Calculated properties

- CsSbN2 (Fd-3m): r²SCAN average electron effective mass 0.13 m0
- Ag2CdSiSTe3 (Cm): PET-MAD-S 1.6 (machine-learned potential) shear modulus (VRH average) 14.13 GPa, Hill-averaged Young's modulus 38.38 GPa, Poisson's ratio (Hill) 0.358, longitudinal wave speed cL in a polycrystal 3.398 km s⁻¹, speed of sound (shear waves, polycrystal) 1.599 km s⁻¹, elastic-constant Debye temperature TD 174.5 K
- 1T-NbSe2 (P-3m1), under uniaxial strain of -1.2% in the [11-20] direction: r²SCAN+D3(BJ) average volume per atom 21.7 Å3/atom; vs experiment: unstrained NbSe2 (P-6m2): volume 22.24 Å³/atom (diffraction)
- Ga4Al2AsSb5 (C2), +0.5% (001) biaxial strain: MACE-MPA-0 (machine-learned potential) average volume per atom 28.8 Å3/atom
- CoMn2NbO6 (P1): HSE elastic-constant Debye temperature TD 478.0 K
- wurtzite ZnTe (P63mc), +2% uniaxial strain along [11-20]: AM05 hole conductivity effective mass (directional harmonic mean) 0.233 m0, elastic strain energy 2.173 meV atom⁻¹, σ_uniaxial (tensile > 0) 1.245 GPa; vs experiment: unstrained ZnTe (F-43m): hole mass 0.68 m_e
- PbCoS2 (P4/nmm), ferromagnetic (100) planes stacked antiferromagnetically: r²SCAN (remark: doubtful: it includes the strain energy of another functional's geometry) relative energy (reference: run with ferromagnetic initial moments) -28.29 meV per Co atom
- RbKNaSb (P-3m1): GGA-PBEsol (remark: without LO-TO splitting) highest phonon wavenumber at q = 0 (without LO–TO splitting) 148 cm^-1
- ordered ZrIn0.5Al0.375Ga0.125 (I4/mmm): r²SCAN average volume per atom 20.5 Å3/atom
- ZrTi2Ta6 (C2/m): SOGGA11 density of states within about 0.2 eV of the Fermi energy 1.702 states/eV per atom
- Ni3InSnS2 (R-3m), -0.75% biaxial strain in the (0001) plane: PET-MAD-S 1.6 (machine-learned potential) elastic strain energy 0.809 meV atom⁻¹, mean in-plane normal stress in the tension-positive convention -1.089 GPa
- CoNi3Ge2Si2 (Amm2): GGA-PBEsol density of states within about 0.2 eV of the Fermi energy 0.213 states/eV per atom
- TaHf2C2 (R-3m): optPBE-vdW average volume per atom 14.3 Å3/atom
- Ti3SSe3Te2 (P3m1), lattice parameters set to Hf3SSe3Te2 values: N12-SX (remark: doubtful: the average over energy may be far from the value at the Fermi level itself, and can even change the other way) density of states within about 0.2 eV of the Fermi energy 0.167 states/eV per atom
- IrSeBr (Pmmn), under 1 GPa pressure: HSE06+D3(BJ) average volume per atom 21.5 Å3/atom
- ordered Hf0.25Zr0.75O2 (P-4m2): r²SCAN a 3.592 Å, c lattice constant 10.43 Å, mass density 7.160 g/cm³, mean NN distance 2.070 Å